DFT results

Within PBE+D3, substitutional lead on the antimony site (5-fold site) in Sb2SSeI2 (P2_1/m) (25% Pb substitution) is found to have a calculated largest Eg near the Fermi energy of 1.102 eV and a calculated ε(lowest unoccupied) − ε(highest occupied) of 0.000 eV.
Within HSE06@PBE, the neutral sulfur vacancy (site 2 of 4) in MgZn5S4Te2 (P3m1) (calculated in a cell of 36 atoms) is found to have a calculated largest Eg near the Fermi energy of 1.126 eV and a calculated ε(lowest unoccupied) − ε(highest occupied) of 1.126 eV.
The neutral oxygen vacancy (site 2 of 4) in ordered Hf0.25Zr0.25Ti0.5O2 (P2) (calculated in a cell of 24 atoms) was studied in revTPSS, where its calculated largest Eg near the Fermi energy equals 2.619 eV and its calculated ε(lowest unoccupied) − ε(highest occupied) equals 0.438 eV.
Within GGA-PBE, substitutional aluminum on the gallium site in α-Ga2O3 (R-3c) (substitution level 1/16) is found to have a calculated largest Eg near the Fermi energy of 2.566 eV and a calculated ε(lowest unoccupied) − ε(highest occupied) of 2.566 eV. Experiment gives undoped Ga2O3 (α, corundum, R-3c) a band gap of 5.1 eV.
The neutral oxygen vacancy (next to 2 Zr) in ordered Hf0.5Zr0.5O2 (P-4m2) (calculated in a cell of 24 atoms) was studied in HSE03, where its calculated largest Eg near the Fermi energy equals 3.350 eV and its calculated ε(lowest unoccupied) − ε(highest occupied) equals 1.830 eV.
Within GGA-PBEsol, substitutional sulfur on the fluorine site (3-fold site) in cotunnite SrF2 (substitution level 1/16) is found to have a calculated largest Eg near the Fermi energy of 4.559 eV and a calculated ε(lowest unoccupied) − ε(highest occupied) of 0.387 eV.
Within HSEsol, substitutional lutetium on the calcium site in orthorhombic CaH2 (substitution level 1/8) is found to have a calculated largest Eg near the Fermi energy of 3.559 eV and a calculated ε(lowest unoccupied) − ε(highest occupied) of 0.000 eV.
Neutral iron on the bismuth site in BiFeO2S (P4mm) (calculated in a cell of 30 atoms) was studied in HSE, where its calculated largest Eg near the Fermi energy equals 1.920 eV, its calculated ε(lowest unoccupied) − ε(highest occupied) equals 1.920 eV, its total spin moment ms of the cell equals 5 μB and its maximum local spin moment equals 3.927 μB.
A neutral O interstitial in zinc-blende GaP (F-43m) (32-atom cell) was studied in HSE06@PBE, where its calculated largest Eg near the Fermi energy equals 2.049 eV and its calculated ε(lowest unoccupied) − ε(highest occupied) equals 2.049 eV. Experimentally, undoped GaP (zincblende, F-43m) has a band gap of 2.25 eV (300 K).
Within GGA-PBE, substitutional zinc on the indium site in CuPt-ordered In0.5Ga0.5P (R3m) (substitution level 1/7) is found to have a calculated largest Eg near the Fermi energy of 0.876 eV and a calculated ε(lowest unoccupied) − ε(highest occupied) of 0.000 eV. Experimentally, undoped In0.5Ga0.5P (CuPt-ordered, R3m) has a band gap of 1.8 eV (298 K, spontaneously ordered sample, approximate value).
Substitutional lithium on the magnesium site (site 2 of 2) in ordered Mg0.4Hg0.2Zn0.4Te (Cm) (substitution level 1/6) was studied in GGA-PBE, where its calculated largest Eg near the Fermi energy equals 0.694 eV and its calculated ε(lowest unoccupied) − ε(highest occupied) equals 0.000 eV.
Within HSE06@PBE, SbSI (Pnma) is found to have a calculated largest Eg near the Fermi energy of 2.275 eV and a calculated ε(lowest unoccupied) − ε(highest occupied) of 2.275 eV. Experimentally, it has an optical gap of 1.95 eV (paraelectric, 300 K, optical absorption edge).
Ge3Si3N8 (R3) was studied in r²SCAN, where its calculated largest Eg near the Fermi energy equals 3.678 eV and its calculated ε(lowest unoccupied) − ε(highest occupied) equals 3.678 eV.
Within LDA, substitutional silicon on the nitrogen site (site 1 of 2) in BN (P-6m2) (substitution level 1/24) is found to have a calculated largest Eg near the Fermi energy of 1.941 eV and a calculated ε(lowest unoccupied) − ε(highest occupied) of 0.483 eV. When undoped BN (P-6m2) is measured, the optical gap is 6.04 eV (deep-UV cryogenic micro-photoluminescence of the exciton).
Within r²SCAN, vacancy-ordered double perovskite Rb2PtI6 is found to have a calculated largest Eg near the Fermi energy of 0.678 eV and a calculated ε(lowest unoccupied) − ε(highest occupied) of 0.678 eV. Measurements on Rb2PtI6 (Fm-3m) find an optical gap of 1.33 eV (powder).
Within PBE+D3(BJ), a neutral O interstitial in In2GaAlO6 (P-6m2) (30-atom cell) is found to have a calculated largest Eg near the Fermi energy of 2.103 eV and a calculated ε(lowest unoccupied) − ε(highest occupied) of 2.103 eV.